{"compound": "KNa2Be3Sb3", "space_group": "P-62m", "method": "DD-r2SCANH with spin-orbit coupling", "excess of the least direct gap over the band gap by DD-r2SCANH [eV]": 0.12}
{"compound": "FeAsO4", "space_group": "P3_121", "method": "r²SCAN", "largest atomic moment [μB]": 3.73, "magnetisation [T]": 0.00, "lead of parallel spins over the best other order [meV per magnetic atom]": -22, "expt.": "FeAsO4 (P21/c): ordered moment 4.01 μB (for Fe, 4.2 K, time-of-flight neutron powder diffraction)"}
{"compound": "Li2AgF4", "space_group": "P2_1/c", "method": "r²SCAN", "formation energy [eV/atom]": -2.32}
{"compound": "RbAg2VS4", "space_group": "P2", "method": "HSE06", "computed least direct gap [eV]": 1.95}
{"compound": "CaBe(CO3)2", "space_group": "I-42d", "method": "r²SCAN", "density [g/cm³]": 2.77, "cohesive energy [eV/atom]": 6.05}
{"compound": "InOI", "space_group": "Pmmn", "method": "r2SCAN+rVV10", "formation energy [eV/atom]": -1.30}
{"compound": "U3Os3Pt2Si", "space_group": "R3m", "method": "r²SCAN", "density [g/cm³]": 17.81, "energy above competing phases [meV/atom]": 63, "cohesive energy [eV/atom]": 6.85, "states at Fermi level [per eV per atom]": 0.87}
{"compound": "antiperovskite Sc3InB", "method": "r²SCAN", "density [g/cm³]": 4.22, "energy above competing phases [meV/atom]": 82, "cohesive energy [eV/atom]": 4.62, "states at Fermi level [per eV per atom]": 0.83}